{"compound": "cubic perovskite PbHfO3", "method": "DFT-PBE", "Hill-averaged shear modulus GH [GPa]": 86.06, "Young's modulus E in the Hill approximation [GPa]": 220.1, "second-order elastic constant C11 [GPa]": 324.4, "second-order elastic constant C12 [GPa]": 86.46, "second-order elastic constant C44 [GPa]": 69.13}
{"compound": "CuTaS3 (copper tantalum sulfide)", "space_group": "Pnma", "system": "uniaxially strained by -2.25% along [001], zero transverse strain", "method": "DFT-PBEsol", "electron effective mass m* [m_0]": 0.80}
{"compound": "LaNbO4 (lanthanum niobium oxide)", "space_group": "P-4m2", "method": "DFT-PBEsol", "average volume per atom [Å³/atom]": 12.3, "experiment": "LaNbO4 (C2/c): volume = 13.95 Å³/atom (diffraction)"}
{"compound": "MoReSe4 (molybdenum rhenium selenide)", "space_group": "P-6m2", "method": "vdW-DF-cx", "remark": "doubtful: it includes the strain energy of another functional's geometry", "E_f [eV atom⁻¹]": -0.38}
{"compound": "hexagonal Lu2O3", "method": "revPBE+D3", "theoretical smallest direct gap [eV]": 3.801, "experiment": "Lu2O3 (Ia-3): band gap = 5.5 eV"}
{"compound": "ordered Al0.75In0.25P", "space_group": "P-43m", "system": "uniaxial strain ε = +0.5% along [001]", "method": "DFT-PBEsol", "calculated density [g/cm³]": 3.068, "mean nearest-neighbour (NN) spacing [Å]": 2.398, "d_min(Al–first shell) [Å]": 2.381, "longest Al–X distance (X = first-shell neighbor) [Å]": 2.381, "strain averaged over the two transverse directions [%]": -0.173}
{"compound": "Pb2ZrNbO6 (lead zirconium niobium oxide)", "space_group": "P4/mmm", "method": "DFT-PBE", "calculated density [g/cm³]": 8.145, "mean nearest-neighbour (NN) spacing [Å]": 2.223, "a-axis lattice constant [Å]": 4.136, "unit-cell parameter c [Å]": 8.278, "⟨d⟩ from the Nb site to its 6 NNs [Å]": 2.050}
{"compound": "ZrI4 (zirconium iodide)", "space_group": "C2/c", "system": "(001) plane strained biaxially by -2.25%", "method": "PBE0@PBE", "theoretical smallest direct gap [eV]": 3.458}
{"compound": "MoNbN2", "space_group": "P-6m2", "method": "revPBE", "theoretical band gap Eg [eV]": 0.00}
{"compound": "beta-tin Si", "space_group": "I41/amd", "method": "GFN1-xTB (tight binding)", "DOS within ~0.2 eV of EF [states/eV per atom]": 0.535, "average vF [10⁵ m/s]": 7.966}
{"compound": "Li2MnOF3", "space_group": "C2/m", "method": "PBE+U", "highest spin magnetic moment among all atomic sites [Bohr magnetons]": 3.900}
{"compound": "CdPbS2 (cadmium lead sulfide)", "space_group": "P4/mmm", "method": "PET-MAD-S 1.6 (machine-learned potential)", "average volume per atom [Å³/atom]": 23.7}
{"compound": "FeB-type HfSi", "space_group": "Pnma", "system": "-1% uniaxial strain along [100]", "method": "MACE-MPA-0 (machine-learned potential)", "average volume per atom [Å³/atom]": 16.9, "experiment": "unstrained HfSi (Pnma): volume = 16.97 Å³/atom (diffraction)"}
{"compound": "γ-Nb5Si3", "system": "-3% biaxial strain parallel to (11-20), zero out-of-plane strain", "method": "DFT-PBEsol", "mean nearest-neighbour (NN) spacing [Å]": 2.540, "d_min(Nb–first shell) [Å]": 2.528, "longest Nb–X distance (X = first-shell neighbor) [Å]": 3.198}
{"compound": "InGa", "space_group": "R-3m", "method": "rSCAN", "theoretical band gap Eg [eV]": 0.00}
{"compound": "CuBiSCl2", "space_group": "Cmcm", "system": "uniaxially strained by -3% along [010], zero transverse strain", "method": "DFT-PBEsol", "remark": "doubtful: it relaxed to a cell whose proportions differ from the given one's by over 8%", "ΔE vs. the undeformed cell [meV per atom]": 3.237, "axial stress under uniaxial loading (tensile positive) [GPa]": -1.786}
{"compound": "β-GaN", "system": "(001) plane strained biaxially by +1%", "method": "GW (G0W0@LDA)", "theoretical band gap Eg [eV]": 2.90, "experiment": "unstrained GaN (zincblende, F-43m): band gap = 3.3 eV (0 K, direct)"}
{"compound": "eta2-AlCu", "system": "(001) plane strained biaxially by +2%", "method": "PET-OMAD-S (machine-learned potential)", "average volume per atom [Å³/atom]": 14.0, "experiment": "unstrained AlCu (C2/m): volume = 14.03 Å³/atom (diffraction)"}
{"compound": "Ba2SrTi3O9 (barium strontium titanium oxide)", "space_group": "P4mm", "system": "(100) plane strained biaxially by +1%", "method": "DFT-PBE", "average volume per atom [Å³/atom]": 13.3}
{"compound": "Hf2Zr5CN6", "space_group": "Cm", "method": "DFT-PBEsol", "average volume per atom [Å³/atom]": 11.8}
{"compound": "Sc4Al3N7 (scandium aluminum nitride)", "space_group": "R-3m", "system": "(0001) plane strained biaxially by -3%", "method": "DFT-PBEsol", "average volume per atom [Å³/atom]": 9.5}
{"compound": "cubic perovskite PbSnO3", "method": "DFT-r2SCAN", "lowest zone-center optical phonon frequency (negative if imaginary) [cm⁻¹]": -108.4, "mean clamped-ion dielectric constant": 5.607, "long-wavelength refractive index n∞ averaged over polarisation directions": 2.368, "optical birefringence (extraordinary minus ordinary)": 0.000}
{"compound": "H2CdGeO4", "space_group": "Pm", "system": "-1% biaxial strain in the (001) plane", "method": "PBE+D3(BJ)", "electron effective mass m* [m_0]": 0.27}
{"compound": "ScIn2AlO6 (scandium indium aluminum oxide)", "space_group": "R3", "system": "cell parameters taken from ScGa2AlO6", "method": "WC", "remark": "doubtful", "harmonic mean of the directional hole effective masses [m_0]": 1.281}